compound	space group	system	method	remark	result	experimental value
BaFe2TiO6	R3, no. 146	uniaxially strained by +2% along [0001], zero transverse strain	PBEsol	doubtful	electron band mass 5.06 m_e	-
MnSn2	Fddd, no. 70	-	r2SCAN	not the ground state	DOS near E_F (about ±0.4 eV) 0.591 states/eV per atom; DOS spin polarization near E_F -30.94 %; largest local spin magnetic moment μ_spin 3.674 μ_B	MnSn2 (tetragonal, I4/mcm): ordered moment = 2.3 μB (for Mn, neutron diffraction)
Ge2InSbTe5	P3m1, no. 156	-1.6% strain applied along the [1-100] axis	r2SCAN+rVV10	-	V/N 29.6 Å3/atom	-
Li2AgAlN2	Pmn21, no. 31	-	PBE	-	formation enthalpy -0.41 eV per atom	-
ordered GaP0.5As0.5	P3m1, no. 156	-	PBEsol	-	V/N 21.3 Å3/atom	-
LuTaO4	P2/c	-	vdW-DF-cx	-	calculated bandgap energy 4.19 eV	-
α-AlF3	-	keeping the GaF3 lattice	HSE06@PBE	-	calculated bandgap energy 9.86 eV	unstrained AlF3 (R-3c): band gap = 11.0 eV (approximate value)
spinel CdCr2S4	-	biaxially strained by +2.25% in the (001) plane	PBE	doubtful	hole effective mass m_h* harmonically averaged over directions 1.946 m_e	-
SnZrS4	-	free-standing 2D crystal	PBEsol	-	hole effective mass m_h* harmonically averaged over directions 0.445 m_e	-
Ba2CuFe2P4	Ibam, no. 72	-	PBE	-	total magnetic moment per atom 0.00 μ_B/atom	-
TiAl	P-6m2	at 4 GPa	RPBE	-	V/N 16.5 Å3/atom	-
RbCl	Pm-3m	+3.6% uniaxial strain along [110], other dimensions held	RPBE	-	E_strain 2.929 meV atom⁻¹; uniaxial stress (+ tensile, − compressive) 0.725 GPa	-
Bi2S3	-	sheet, -1% biaxial strain in its plane	PBE0@PBE	-	calculated bandgap energy 2.41 eV	-
ordered Sc0.5Al0.5N	R-3m, no. 166	biaxially strained by +2% in the (0001) plane	LDA	-	electron band mass 0.35 m_e	-
4H-Ge	P63/mmc	at 6 GPa	Tersoff (force field)	-	V/N 21.1 Å3/atom	Ge (Fd-3m) at ambient pressure: volume = 22.64 Å³/atom (298 K, diffraction)
MnSiN2	Pna21	+0.5% biaxial strain in the (010) plane	LAK	-	largest local spin magnetic moment μ_spin 4.296 μ_B	-
Al3Ta3N8	Pm, no. 6	-	PBEsol	-	theoretical density 6.612 g/cm³; ⟨d_NN⟩ 1.902 Å; a-axis lattice constant 7.757 Å; b lattice parameter 3.322 Å; unit-cell parameter c 8.033 Å; conventional-cell β 116.8 °	-
In5GaN6	P31m, no. 157	uniaxially strained by +3% along [1-100], zero transverse strain	LDA	-	uniaxial stress (+ tensile, − compressive) 6.911 GPa	-
rhombohedral LaAlO3	R-3c	-	PBE+D3	-	calculated bandgap energy 3.84 eV	band gap = 5.6 eV (single crystal, optical measurement)
ordered Ba0.5Sr0.5ZrO3	Imm2, no. 44	-	LDA	doubtful	hole effective mass m_h* harmonically averaged over directions 2.381 m_e	-
RuCo2Si6	P-3m1	-	SevenNet-l3i5 (machine-learned potential)	without LO-TO splitting	highest Γ-point phonon frequency 430 cm⁻¹	-
Ta4CrC5	R-3m, no. 166	-	PET-OMat-S (machine-learned potential)	-	stiffness matrix element C44 202.8 GPa; Poisson's ratio ν_H in the Hill approximation 0.242; polycrystalline longitudinal elastic wave velocity v_l 6.283 km/s; speed of sound (shear waves, polycrystal) 3.666 km/s; Debye temperature from elastic constants 548.3 K	-
TiSiO4	P21, no. 4	keeping the GeSiO4 lattice	PBE	-	⟨d_NN⟩ 1.692 Å; average of the 4 shortest interatomic distances from the Ti site 1.817 Å	-
RhCuAl6	P-6m2, no. 187	at 2.5 GPa	PBEsol	-	V/N 14.9 Å3/atom	-